Calculated properties

| Formula | Space group | Method | Volume [Å³ per atom] | measured |
|---|---|---|---|---|
| gallium aluminum antimonide (GaAlSb₂) | P4̄m2 | DFT-LDA | 28 | - |
| K₂TlLi₃I₃Br₃ | Cm | DFT (PBEsol) | 30 | - |
| sodium copper hafnium selenide (NaCuHf₂Se₅) | Cmcm | MACE-MPA-0+D3(BJ) (machine-learned potential) | 22 | volume = 23.10 Å³/atom (diffraction) |
| scheelite-type calcium selenate | - | DFT (PBE) | 13 | - |
| rock-salt tin telluride | Fm3̄m | DFT (PBEsol) | 31 | volume = 31.45 Å³/atom (diffraction) |
| Ga₅AlSbAs₅ | P2 | r2SCAN meta-GGA | 24 | - |
| In₄Sb₃As | P4̄3m | CHGNet 0.3.0 (machine-learned potential) | 35 | - |
| TiSiCO₆ | P2 | DFT (PBEsol) | 13 | - |